DFT results

SevenNet-0 (machine-learned potential) gives Ba2Cu4Zn3Ga in P-4m2 a C11 of 62.77 GPa, a C12 of 26.83 GPa, a C13 of 36.86 GPa, a C33 of 50.23 GPa and a C44 of -43.79 GPa.
DFT-HSE06 predicts that Ta4Co7Ag in R-3m (-3% uniaxial strain along [1-100]) has a computed electronic band gap of 0.00 eV.
DFT-HSE06 gives AgSnBi in Cm a density of states within about 0.2 eV of the Fermi energy of 0.219 states/eV per atom and an average Fermi velocity of 6.461 10⁵ m/s.
vdW-DF2 predicts that Zn5S3Se2 in R3m (-1.5% uniaxial strain along [0001]) has a hole conductivity effective mass (directional harmonic mean) of 0.344 m_0, an E_strain of 1.582 meV atom⁻¹ and a σ_uniaxial (tensile > 0) of -1.357 GPa.
DFT-r2SCAN gives ZrIrAs in P42/mmc a cell volume per atom of 19.6 Å³ per atom.
DFT-HSE06 predicts that silver gallium sulfide in R-3m has a cell volume per atom of 20.6 Å³ per atom. As measured, AgGaS2 (I-42d) has a volume of 21.15 Å³/atom (diffraction).
DFT-HSE06 gives Sc2In2P3F3 in C2 (+3% uniaxial strain along [010], other dimensions held) a computed smallest direct gap of 1.435 eV, an E_strain of 4.188 meV atom⁻¹ and a σ_uniaxial (tensile > 0) of 2.450 GPa.
rVV10 gives C14H4O12 in P-1 (remark: doubtful) a m_e* of 2.95 m_0.